DFT results

Formula, Space group, Theory, V/N [Å3/atom], measured
AgMo2O7, P21, r2SCAN+U, 16.1, -
RhIr2, Immm, DFT-r2SCAN, 14.0, -
Zr7C3Se6, C2/m, DFT-r2SCAN, 19.1, -
K3GaSb2, Ibam, r2SCAN+rVV10, 37.1, -
YHfBe2Si2, P-3m1, DFT-r2SCAN, 15.7, -
Cs3Mg2ZnAs3, Pmmn, HSE06+D3, 27.7, -
SbTe5, P-3m1, r2SCAN+D4, 33.1, -
La3N4H3, Fm-3m, DFT-r2SCAN, 14.7, -
α-Al2S3, P61, r2SCAN+rVV10, 21.4, -
LiSnP, R3m, r2SCAN+rVV10, 22.4, -
Rb2Cd2AsI3, P-4m2, r2SCAN+rVV10, 37.7, -
Rb2TlAs2Cl9, P-3m1, r2SCAN+rVV10, 27.2, -
Ge2TeSe, C2/m, r2SCAN+rVV10, 26.2, -
BiAs, R3c, r2SCAN+rVV10, 30.0, -
Mg2ScTaO6, R3, DFT-r2SCAN, 10.9, -
Cu2CdSiTe4, Pc, DFT-r2SCAN, 28.1, -
NH4In4I5, P-4, r2SCAN+rVV10, 26.4, -
GdBi31O16Se32, P4mm, r2SCAN+rVV10, 23.8, -
Ga3SiCN3, Pm, DFT-r2SCAN, 11.0, -
SrLa2Ga2O7, I4/mmm, DFT-r2SCAN, 12.8, -
Ca3Al2Si3O12, Ia-3d, DFT-r2SCAN, 10.4, "volume 10.39 Å³/atom (298 K, diffraction)"
ScInO3, R-3, HSE06+D3, 11.9, -
Ca5Si2N6, C2/m, DFT-r2SCAN, 14.2, -
Na2TiO3, Cmc21, DFT-PBEsol, 14.6, -